When a beryllium interstitial defect in Co13Pt3 in P-6m2 is calculated with r2SCAN, the E_bind (single Be interstitial) is -1.01 eV, the volume change on inserting one Be atom is 9.7 Å3 and the Δμ_tot of the cell upon incorporation of a single Be atom is -0.58 Bohr magnetons.

We ran LDA on CoPt3Si8 in Pm-3m and found that its average volume per atom is 14.7 Å³/atom.

We ran HSE06 on RbAgZrS3 in Cmc2_1 and found that its calculated direct band gap is 2.22 eV and its calculated energy gap including spin-orbit interaction is 2.21 eV.

When Mg4TeSe2S in P-4m2 is calculated with r2SCAN+rVV10, the compression modulus is 49 GPa.

When K2HgSnS4 in I-42m is calculated with r2SCAN+rVV10, the compression modulus is 29 GPa.

When the (001) face of Co2NiGe2 in Pmma is calculated with r2SCAN, the surface energy γ is 1.65 J m⁻².

When Pr3Re2O10 in C2/m is calculated with r2SCAN+rVV10, without spin-orbit coupling, averaged at 300 K, over all directions, the average hole effective mass is 8.84 mₑ.

We ran r2SCAN, against HSE06's band edges on a strontium dopant on a scandium site in Sc2GeO5 in C2/c and found that its acceptor level above the VBM is 1.44 eV and its depth of the deepest CTL from the closest band edge is 1.44 eV.

We ran r2SCANh on Bi8ZrSi7O28 in Cm and found that its formation enthalpy is -2.25 eV/atom.

When CuGa2AsSe2 in I-4m2 is calculated with r2SCAN+rVV10, the density is 5.52 g/cc, the E_hull (compound itself excluded from the hull) is 13 meV atom⁻¹ and the cohesive energy of the solid is 3.62 eV/atom.

We ran HSE06 on Ag2CuPS4 in I-4 and found that its calculated direct band gap is 2.48 eV and its calculated energy gap including spin-orbit interaction is 2.32 eV.

We ran r2SCAN on zinc blende BePo and found that its calculated E_g is 1.99 eV.

When the (310) surface of PbLa3I3 in I4132 is calculated with r2SCAN, the surface energy γ is 0.39 J m⁻².

We ran r2SCAN+rVV10 on Sr2NdRuO6 in C2/m and found that its electron density-of-states effective mass is 2.04 mₑ, its hole density-of-states effective mass is 8.27 mₑ, its smallest vertical gap to the next band up among states near the conduction band edge is 0.35 eV, its minimum directional electron effective mass is 0.64 mₑ, its heaviest principal electron mass is 1.17 mₑ and its splitting between the spin-up and spin-down conduction band minima is 0.00 eV.

When PtSnSe in P2_13 is calculated with a search for surface states (r2SCAN), the calculated extension of empty surface states into the gap from the conduction band edge is 0.03 eV, the calculated energy by which filled surface states extend into the bandgap is 0.08 eV and the calculated portion of the bandgap spanned by surface states is 0.11 eV.

We ran r2SCAN+rVV10 on a neutral sulfur vacancy defect in cubic CdIn2S4 (S-rich conditions) and found that its energy of formation is 2.87 eV.

We ran HSE06 on BaPb2(SO4)3 in P1 and found that its calculated energy gap including spin-orbit interaction is 5.25 eV.

We ran r2SCAN, against HSE06's band edges on a nitrogen interstitial defect in Lu2Mo4O15 in P2_1/c and found that its E_C − E_D is 2.69 eV, its acceptor level above the VBM is 3.60 eV and its depth of the deepest CTL from the closest band edge is 2.09 eV.

We ran r2SCAN on CdAl4Sb4Te in Cm (spin-unpolarized) and found that its density is 4.54 g/cc and its cohesive energy of the solid is 3.06 eV/atom.

When Fe15Pt40As in P1 is calculated with r2SCAN, the average volume per atom is 14.7 Å³/atom.

When Sr4Bi3 (I-43d) is measured, the volume is 36.81 Å³/atom (diffraction). We ran r2SCAN on Sr4Bi3 in I-43d and found that its average volume per atom is 37.6 Å³/atom.

When the (021) face of ZrGeSi in Cmcm (slab: large) is calculated with r2SCAN, the H adsorption energy (r2SCAN) is -0.19 eV, the Cl adsorption energy (r2SCAN) is -1.19 eV and the E_ads(H) − E_ads(Cl) (r2SCAN) is 1.00 eV.

We ran r2SCAN+rVV10 on the (100) surface of Ba3Sn2S7 in P21/c and found that its surface energy γ is 0.48 J m⁻².

When Ag2CdGeS4 (Pna21) is measured, the band gap is 2.32 eV (UV/vis/NIR diffuse reflectance). When wurtz-stannite Ag2CdGeS4 is calculated with HSE06, the calculated E_g is 1.79 eV.

When SrMg14FeSi8O32 in P-1 is calculated with r2SCAN+U, the G is 76 GPa and the Young's modulus is 190 GPa.

We ran r2SCAN on PbCu2SiS4 in P3_221 and found that its formation enthalpy is -0.58 eV/atom.

When Ac2AsTe in Pmmn is calculated with HSE06, the calculated E_g is 0.00 eV.

We ran r2SCAN+rVV10 on CsLi2PSe4 in I-42m and found that its magnetic moment is 0.00 Bohr magnetons per atom.

When La23PdAl72 in P-6m2 is calculated with r2SCAN, the average volume per atom is 22.1 Å³/atom.

When La3Ni2Si2N3 in I4/mmm is calculated with r2SCAN, the magnetic moment is 0.00 Bohr magnetons per atom.

We ran r2SCAN on HfZrSeS5 in Pm and found that its density is 4.78 g/cc, its E_hull (compound itself excluded from the hull) is 18 meV atom⁻¹ and its cohesive energy of the solid is 5.04 eV/atom.

We ran RPBE on the (10-11) face of Li2Tb2Ni15 in R-3m and found that its ΔE_H (RPBE) is -0.60 eV, its ΔE_ads(CH3) at the RPBE level is 0.49 eV and its RPBE adsorption energy of H relative to that of CH3 is -1.09 eV.